Computed values

When vaterite LuBO3 [C2/c] is calculated with PBE0, of the electrons alone, at long wavelengths, the refractive index anisotropy (Δn) is 0.016 and the refractive index n is 1.799.

When LiGaN [P-3m1] is calculated with HSE06 with spin-orbit coupling where it matters, averaged at 300 K, over all directions, the ⟨mh*⟩ (HSE06) is 0.58 m_0.

When NbAsO4 [Pna21] is calculated with DFT-r2SCAN, the mean refractive index change per unit pressure is 16.85 10⁻³ per GPa, the max. stress optical coefficient (SOC) is 55.88 per TPa, the highest AO figure of merit for longitudinal acoustic waves is 35.85 10⁻¹⁵ s³/kg and the maximum Brillouin figure of merit n⁷p²/(ρv) is 1723.4 10⁻⁹ m² s/kg.

When chalcopyrite ZnGeSb2 [I-42d] is calculated with r2SCANh, the calculated VBM–CBM gap is 0.6 eV.

We ran r2SCAN+rVV10 on PbYBiZrO6 [P1] and found that its E_form is -2.7 eV/atom.

We ran DFT-HSE06 on NiCo2(AsO4)2 [P21/c] and found that its mean free path above which phonons carry half of the heat at 300 K (Boltzmann transport, HSE06) is 23.4 nm and its four-phonon scattering rate normalized to the total rate for heat-carrying phonons at 300 K (BTE at the HSE06 level) is 7.0 %.

When AgAuZn2 [I-4m2] is calculated with DFT-r2SCAN, the Fermi velocity (RMS average) is 13.54 10⁵ m/s, the ωp (E ∥ a) is 8.50 eV, the b-axis plasma energy ħω_p is 8.50 eV and the ħω_p,c is 5.50 eV.

We ran DFT-HSE06 on Al(SeO4)F [C2/c] and found that its calculated VBM–CBM gap is 5.9 eV.

We ran HSE06+D3 on chalcopyrite ZnSnSb2 and found that its E_form is 0.0 eV/atom.

When ZrSn3O8 [Pmn21] is calculated with DFT-HSE06, the calculated smallest direct gap is 3.15 eV.

When Tl2BaSnTe4 [Pnma] is calculated with r2SCAN+rVV10, the calculated VBM–CBM gap is 0.9 eV.

When As2Te2Se [P21] is calculated with r2SCAN+rVV10, the E_form is 0.0 eV/atom.

When LaN [R3m] is calculated with r2SCAN+D4, the net magnetization is 0.0 μB/atom.

We ran DFT-r2SCAN on MgNb2N3 [P-31m] and found that its calculated VBM–CBM gap is 0.0 eV.

When Cs2PbSi [P-42c] (temperature: 300) is calculated with DFT-r2SCAN, the κph ∥ c (300 K, BTE, r2SCAN) is 0.16 W/m-K.

We ran DD-RSH-CAM with spin-orbit coupling on SrMg(TeO3)2 [P21/c] and found that its calculated VBM–CBM gap is 4.7 eV.

When HfSi2O3N2 [Pbam] (temperature: 300, grain: 20) is calculated with Boltzmann equation in PET-MAD, on a structure that the potential relaxed and DFT didn't, the mean phonon thermal conductivity κph at 300 K and 20 nm grain size from the Boltzmann transport equation with a machine-learned interatomic potential is 7.26 W/m-K.

As measured, BiFeO3 (R3c) has a bulk modulus of 100 GPa (powder, synchrotron XRD in a diamond anvil cell at room temperature). We ran r2SCAN+U+rVV10 on rhombohedral BiFeO3 [R3c] and found that its bulk elastic modulus is 124 GPa.

When ZnIn2S4 [R3m] is calculated with AMSET (on HSE06's bands), the electron mobility in the photodiode is 194.8 cm²/Vs and the hole drift mobility in the photodiode is 16.2 cm²/Vs.

When Th4C3As [R-3m] (spin-orbit: if heavy) is calculated with the Boltzmann equation for a metal (r2SCAN, scaled by Ziman's formula, with PBEsol's spin-orbit correction), the r2SCAN Ziman electron-phonon resistivity at 77 K, SOC-corrected where applicable is 7.87 uOhm cm.

When a CaBi2O4(0001) slab [R-3m] is calculated with r2SCAN+rVV10, the γ_surf is 0.1 J m⁻².

We ran r2SCAN, from the optical spectrum on Mg2Hg [R-3m] and found that its plasma frequency of the Drude term is 6.92 eV.

We ran DFT-r2SCAN on Mg2Ga4Sn [I4/mmm] and found that its ratio of the two largest principal plasma energies (smaller/larger) is 1, its total solar absorptance of a smooth, flat surface is 31 %, its luminous transmittance in daylight (10 nm film) is 9 %, its −ε1/ε2 at 300 nm is 1.72, its reflectivity at 300 nm is 77 % and its reflectance difference between polarizations at 300 nm is 2 points.

When K2Ge2TaNbO10 [Pna21] is calculated with DFT-r2SCAN, the bulk elastic modulus is 67 GPa.

When Al6W3O16 [P-1] is calculated with r2SCAN+U, the net magnetization is 0.0 μB/atom.

When Nb2V4O9 [P-3c1] is calculated with r2SCANh, the net magnetization is 0.0 μB/atom.

We ran r2SCAN+rVV10 on a Hf2Si3(1 0 3) slab [I-4m2] and found that its γ_surf is 2.1 J m⁻².

When Nb2MoB6 [R-3m] is calculated with DFT-r2SCAN, the density is 7.05 g cm⁻³, the energy relative to competing phases is 77 meV atom⁻¹, the atomisation energy per atom is 6.77 eV/atom and the DOS at EF is 0.40 per eV per atom.

We ran r2SCAN+U on VWO4 [C2/m] and found that its calculated VBM–CBM gap is 0.8 eV.

In experiments on SiC (phase not stated), the mean surface energy is 2.8 J/m² (ceramic). We ran DFT-r2SCAN on a SiC(1 0 0) slab [P42/mnm] and found that its γ_surf is 1.9 J m⁻².

When Nb6NiAl [Pm-3] is calculated with DFT-r2SCAN, the E_form is -0.1 eV/atom.

We ran r2SCAN with independent particles and HSE06's gap on GaGe2AsH2Cl2 [P3m1] and found that its polarization anisotropy of the absorption onset is 2.89 eV, its ion-clamped dielectric constant within the independent-particle approximation (IPA) is 5.98, its theoretical maximum solar cell efficiency for a film 500 nm thick is 30.0 % and its absorption coefficient at 589 nm is 6.50 per μm.